Computed values

tetragonal lutetium lithium fluoride (I41/a), relaxed from C2/c by PBEsol -> density 6.219 g/cm³, mean distance to the nearest neighbour 1.941 Å, lattice constant a 5.123 Å, lattice constant c 10.50 Å, shortest distance from Lu to another atom 2.205 Å; vs measured: density = 6.186 g/cm³ (scheelite, 300 K), a = 5.13, c = 10.55 Å
cyclohexasulfur (elemental sulfur), -2.25% (11-20) biaxial strain, out-of-plane dimension fixed by GW (G0W0 from PBEsol) -> calculated band gap 3.60 eV; vs measured: unstrained S (native sulfur, Fddd): band gap = 2.6 eV (approximate)
orthorhombic AlBN2 (Pca21), +3% (001) biaxial strain by HSE06@PBE -> calculated smallest direct gap 5.486 eV
cubic CoIrSnV (F-43m) by SOGGA -> density of states within about 0.2 eV of the Fermi level 0.967 states/eV per atom, mean Fermi velocity 1.590 10⁵ m/s, spin polarisation near the Fermi level 39.76 %, largest spin moment on one atom 1.380 μB
monoclinic sulfurous oxychloride (P21/c), at 4 GPa by HSE06+D3 -> calculated smallest direct gap 4.979 eV
Ni3In2 (P-3m1) by TM -> density of states within about 0.2 eV of the Fermi level 0.818 states/eV per atom
rock-salt YN (Fm-3m), +1.6% biaxial strain in the (110) plane by revM06 -> volume 15.1 Å³/atom; vs measured: unstrained YN (Fm-3m): volume = 14.65 Å³/atom (diffraction)
hexagonal Ge3Pd2 (P63/mmc) by rev-vdW-DF2 -> formation energy -0.25 eV/atom
orthorhombic C4H6N2S2Sn (Pmmn), at 3 GPa by HSE06+D3 (remark: doubtful) -> hole mass (harmonic mean over directions) 2.425 m_e
hexagonal CuIn3La3Pt2 (P-62m), sheared by +1.5% between the [0001] and [1-100] axes by GAM -> calculated band gap 0.00 eV
cubic chromium monocarbide (Fm-3m) by LDA (remark: doubtful) -> longitudinal speed of sound in a polycrystal 9.749 km/s, transverse speed of sound in a polycrystal 5.240 km/s, elastic Debye temperature 868.4 K
triclinic ordered Sn1.5Ge1.5Cl8 (P1), uniaxially strained by +4.5% along [100], zero transverse strain by r²SCAN+rVV10 -> mean electron effective mass 1.44 m_e